Computed values

Ga2Al2SbAs3 [Fmm2], at 4 GPa | PBEsol | mean atomic volume 23 A^3/atom
simple cubic Bi [Pm-3m] | PET-OMat-S (machine-learned potential) | Voigt–Reuss–Hill shear modulus 18.04 GPa | Young's modulus (Voigt–Reuss–Hill average) 47.67 GPa | elastic stiffness coefficient c11 96.78 GPa | elastic stiffness coefficient c12 18.22 GPa | elastic stiffness coefficient c44 10.07 GPa | VRH Poisson's ratio 0.321 [observed: Bi (R-3m): shear modulus 11.9 GPa (295 K, measured on polycrystal); Bi (rhombohedral): Poisson's ratio 0.33 (polycrystal, derived from measured elastic moduli); Bi (rhombohedral, R-3m): Young's modulus 32 GPa]